Computed values

Q: What does vdW-DF3-opt2 give for GePTe3 (space group R-3) (-3% biaxial strain in the (0001) plane) (remark: without LO-TO splitting)?
A: The top zone-centre optical mode is 281 cm⁻¹.

Task: estimate the MACE-MPA-0 (machine-learned potential) result for Ta6BSi2 (space group P-62m, #189).
Answer: elastic modulus C44 135.5 GPa, Poisson's ratio (Hill) 0.273, longitudinal acoustic velocity (polycrystalline average) 4.976 km s⁻¹, isotropic aggregate VS 2.780 km s⁻¹ and θD from elastic constants 373.3 K

Task: estimate the DFT (LDA) result for GeClBr (space group C2/m, #12) (at a pressure of 4 GPa) (remark: without LO-TO splitting).
Answer: top zone-centre optical mode 243 cm⁻¹

Q: What does EV93 give for MgGa2SnO6 (space group R3, #146)?
A: The hole effective mass mh* harmonically averaged over directions is 1.768 m₀.

Task: estimate the DFT-r2SCAN result for tetragonal strontium molybdate(VI).
Answer: mean atomic volume 14.6 A^3/atom
In the lab, it shows a volume of 14.59 Å³/atom (diffraction).

Q: What does DFT-r2SCAN give for wurtzite cadmium(II) selenide (biaxially strained by +1% in the (10-10) plane)?
A: The strain energy Es is 1.245 meV atom⁻¹ and the average in-plane stress (σxx + σyy)/2 (tensile > 0) is 0.690 GPa.

Task: estimate the HSEsol result for Hf2PdSi2 (space group Immm, #71) (at a pressure of 3 GPa).
Answer: density of states within about 0.2 eV of the Fermi energy 0.389 states/eV per atom

Q: What does DFT-HSE06 give for K3TaSe3S (space group Cm, #8)?
A: The density is 3.529 g/cm3, the mean nearest-neighbour distance is 2.710 Å, the cell parameter a is 8.138 Å, the lattice constant b is 10.60 Å, the length of lattice vector c is 6.641 Å and the lattice angle β of the conventional cell is 111.3 degrees.

Task: estimate the DFT-HSE06 result for ZnSiN2 (zinc silicon nitride) (space group I-42d, #122).
Answer: formation energy per atom -0.87 eV per atom

Task: estimate the DFT-r2SCAN result for YNiAl2 (space group Cmcm, #63).
Answer: formation energy per atom -0.69 eV per atom

Q: What does HISS give for NbPt4 (space group I4/m, #87)?
A: The mean atomic volume is 15.3 A^3/atom.

Q: What does DFT-HSE06 give for BaRhSi3 (space group I4mm)?
A: The calculated band gap is 0.00 eV.

Q: What does HSEsol give for WGe5C6 (space group C222)?
A: The calculated band gap is 0.00 eV.

Task: estimate the DFT-PBEsol result for MgZn2Se3 (space group P-4m2, #115).
Answer: static k value 9.2

Task: estimate the DFT-PBEsol result for Ag2HgSnS3Se (space group Cm, #8) (remark: without LO-TO splitting).
Answer: top zone-centre optical mode 321 cm⁻¹

Q: What does DFT-r2SCAN give for HfTiMoPt (space group I4/mmm, #139)?
A: The mean atomic volume is 16.9 A^3/atom.

Task: estimate the PET-OMat-S (machine-learned potential) result for SrPdGa3 (space group I4mm, #107).
Answer: bulk modulus K 62 GPa

Task: estimate the DFT-PBEsol result for RbLiTeO4 (space group I-4).
Answer: me* 0.69 m₀

Task: estimate the optB86b-vdW result for Au7Co (space group Fm-3m, #225) (remark: not the ground state).
Answer: density of states within about 0.2 eV of the Fermi energy 0.656 states/eV per atom, spin polarisation of the electronic states near the Fermi level -47.79 % and highest spin moment of any atom 1.846 μB

Q: What does DFT (LDA) give for SrAg2Se2 (space group P-3m1)?
A: The formation energy per atom is -0.89 eV per atom.

Q: What does DFT-r2SCAN give for NiSi2 (space group P4/mmm) (remark: without LO-TO splitting)?
A: The top zone-centre optical mode is 481 cm⁻¹.

Q: What does rVV10 give for MnPtO4 (space group P-1)?
A: The mean atomic volume is 11.4 A^3/atom.

Task: estimate the DFT-PBEsol result for Zn2As2O7 (space group C2/m).
Answer: mean atomic volume 11.8 A^3/atom
When Zn2As2O7 (C2/c) is measured, the volume is 12.13 Å³/atom (240 K, diffraction).

Q: What does DFT-PBEsol give for Al3N2As (space group Cm, #8)?
A: The isotropic aggregate VS is 4.133 km s⁻¹ and the θD from elastic constants is 571.0 K.

Q: What does DFT-HSE06 give for TiRhAu (space group C2/c)?
A: The calculated band gap is 0.00 eV.

Task: estimate the DFT-PBEsol result for Ti4TaWAl6 (space group C2/m, #12).
Answer: longitudinal acoustic velocity (polycrystalline average) 5.948 km s⁻¹, isotropic aggregate VS 3.178 km s⁻¹ and θD from elastic constants 422.5 K

Q: What does r2SCAN+D3(BJ) give for Bi2STeI2 (space group P3m1) (remark: without LO-TO splitting)?
A: The top zone-centre optical mode is 226 cm⁻¹.

Task: estimate the DFT-HSE06 result for Mg2SnGeN4 (space group Pmn21) (-0.5% uniaxial strain along [100]).
Answer: calculated band gap 2.79 eV

Task: estimate the rev-vdW-DF2 result for Ni2B (dinickel boride) (space group I4/mcm, #140).
Answer: calculated band gap 0.00 eV
When it is measured, the band gap is 0 eV (metallic, no gap).

Task: estimate the DFT-r2SCAN result for BaLi2AlS4 (space group I222, #23) (cell parameters taken from BaAg2AlS4) (remark: doubtful).
Answer: electrical resistivity at 300 K 341.0 uOhm cm

Q: What does optB88-vdW give for Bi4Te3S3 (space group Pmn21, #31) (+0.75% [010]/[100] shear strain)?
A: The calculated minimum direct band gap is 0.802 eV.
Experimentally, unstrained Bi2Te1.5S1.5 (alloy, R-3m) has a band gap of 0.2 eV (ARPES at 10-80 K).

Task: estimate the PET-MAD-S 1.6 (machine-learned potential) result for Zr2AlSb3 (space group P-4m2, #115).
Answer: mean atomic volume 22.8 A^3/atom